Computed values

* AuCu3-type LaPd<sub>3</sub>: CHGNet 0.3.0 (machine-learned potential) bulk modulus K 104 GPa
* ordered Zr<sub>0.5</sub>Ti<sub>0.5</sub>N in P-6m2, #187, P3m1 before relaxation: r²SCAN (remark: doubtful) ⟨v<sub>F</sub>⟩ 4.174 10⁵ m/s
* PbCdTe<sub>2</sub> (lead cadmium telluride) in R3m, #160: revPBE hole eff. mass (directional harmonic avg.) 0.572 m_e
* AlPN<sub>2</sub>, ultrathin sheet, +1.6% equibiaxial in-plane strain: HSE ionization potential 6.53 eV
* TiW intermetallic in Pm-3m, #221: GGA-PBEsol density of states N(E) averaged over approximately E<sub>F</sub> ± 0.2 eV 1.617 states/eV per atom, ⟨v<sub>F</sub>⟩ 4.599 10⁵ m/s, relative energy E<sub>rel</sub> (reference: R3 structure) 33.44 meV atom⁻¹
* CrFe<sub>2</sub> intermetallic in Fmmm, #69, (001) plane strained biaxially by +1%, remaining dimensions unchanged: GGA-PBEsol average nearest-neighbor distance 2.429 Å, d<sub>min</sub>(Cr–first shell) 2.429 Å, distance from chromium to the furthest atom in its first coordination sphere 2.433 Å
* Mg<sub>2</sub>Co<sub>3</sub>Ni<sub>3</sub>C<sub>2</sub> (magnesium cobalt nickel carbide) in P4mm, #99: LDA atomic volume 10.3 Å^3/atom
* MoOS in F-43m, #216, applied [001]–[110] shear of +3.6%: PBE0@PBE net magnetic moment μ 0.67 μ_B/atom
* TiO<sub>2</sub> (titanium oxide) in Pnma, #62: PET-OMAD-S (machine-learned potential) atomic volume 16.5 Å^3/atom; vs observed: TiO2 (P42/mnm): volume 10.41 Å³/atom (diffraction)
* ScAl3O6 in Cm: r²SCAN (remark: doubtful) electron band mass 1.70 m_e
* PdNi<sub>3</sub>Si<sub>4</sub> (palladium nickel silicide) in Pm, #6: MACE-MPA-0 (machine-learned potential) (remark: without LO-TO splitting) ω<sub>max</sub>(Γ) 374 cm⁻¹
* Cu<sub>2</sub>FeSe<sub>3</sub> (copper iron selenide) in P-6m2, #187: GGA-PBE (remark: not the ground state) atomic volume 20.7 Å^3/atom
* Sr<sub>2</sub>ZrSnO<sub>6</sub> (strontium zirconium tin oxide) in P4/m, #83, (001)-plane biaxial strain: -1%: GGA-PBEsol electron band mass 0.46 m_e
* Ti3NiSi4 in Pm: r²SCAN density of states N(E) averaged over approximately E<sub>F</sub> ± 0.2 eV 0.440 states/eV per atom
* LaYSc2O6 in R32: HSE computed smallest direct gap 5.614 eV
* ordered Ta<sub>0.5</sub>Nb<sub>0.5</sub>Ru<sub>3</sub> in P4/mmm, #123, (001)-plane biaxial strain: +0.8%: PET-MAD-S 1.6 (machine-learned potential) elastic strain energy 1.085 meV atom⁻¹, average in-plane stress (tensile positive) 1.490 GPa
* Be2C in Fm-3m, -2.25% uniaxial strain along [111]: GGA-PBEsol atomic volume 6.6 Å^3/atom; vs observed: unstrained Be2C (Fm-3m): volume 6.77 Å³/atom (diffraction)
* Pb<sub>3</sub>NSb in Pm-3m, #221: r²SCAN atomic volume 26.2 Å^3/atom
* LiTlCrF6 in P-3: r²SCAN net magnetic moment μ 0.00 μ_B/atom
* GaSbSe<sub>2</sub>Te, ultrathin sheet, +4.5% equibiaxial in-plane strain: rSCAN computed smallest direct gap 0.859 eV
* Cs<sub>2</sub>Sn<sub>2</sub>BrCl<sub>5</sub> in I4/mmm, #139: GGA-PBEsol atomic volume 34.2 Å^3/atom
* zinc-blende CdSe in F-43m, +1.5% uniaxial strain along [001]: GGA-PBE lowest zone-centre optic mode frequency (negative when imaginary) 154.7 cm⁻¹
* HgZnOS in P3m1, #156: MACE-MPA-0 (machine-learned potential) lowest zone-centre optic mode frequency (negative when imaginary) 11.45 cm⁻¹
* Ga<sub>2</sub>Al<sub>4</sub>NP<sub>5</sub> in P3m1, #156: PET-OMAD-S (machine-learned potential) lowest zone-centre optic mode frequency (negative when imaginary) 47.56 cm⁻¹
* ordered Sn<sub>0.5</sub>Si<sub>0.5</sub>O<sub>2</sub> in P2<sub>1</sub>/c, #14: HSE06@PBE computed energy gap 4.07 eV
* ordered W<sub>0.5</sub>Mo<sub>0.5</sub>S<sub>2</sub> in P-6m2, #187, (0001) plane strained biaxially by +1.5%, remaining dimensions unchanged: PBE+D3(BJ) hole eff. mass (directional harmonic avg.) 0.634 m_e, elastic strain energy 7.005 meV atom⁻¹, average in-plane stress (tensile positive) 4.178 GPa
* Cu<sub>2</sub>SnGeO<sub>4</sub> in P-3m1, #164: MACE-MPA-0 (machine-learned potential) elastic modulus C<sub>44</sub> 19.90 GPa
* CaGa6 in Pm-3m: GGA-PBEsol lowest zone-centre optic mode frequency (negative when imaginary) -89.41 cm⁻¹
* BaSrHf2O6 in P4/mmm, +1.6% biaxial strain in the (001) plane: PET-MAD-S 1.6 (machine-learned potential) elastic strain energy 8.407 meV atom⁻¹, average in-plane stress (tensile positive) 5.699 GPa
* BaFe<sub>2</sub>Ta<sub>2</sub>O<sub>9</sub> (barium iron tantalum oxide) in I4/mmm, #139: PBE+U atomic volume 14.6 Å^3/atom
* Lu4Y2O9 in R3: MACE-MPA-0 (machine-learned potential) elastic modulus C<sub>44</sub> 86.16 GPa, Poisson's ratio ν<sub>H</sub> in the Hill approximation 0.352, v<sub>L</sub> (polycrystal) 5.139 km/s, polycrystalline shear wave velocity 2.458 km/s, θ<sub>D</sub>^el 349.3 K
* Mn2Ir4HgGe in R-3m: GGA-PBE a 4.378 Å, unit-cell parameter c 21.65 Å, ρ<sub>calc</sub> 15.97 g cm⁻³, average nearest-neighbor distance 2.584 Å, d<sub>min</sub>(Mn–first shell) 2.599 Å, distance from manganese to the furthest atom in its first coordination sphere 3.145 Å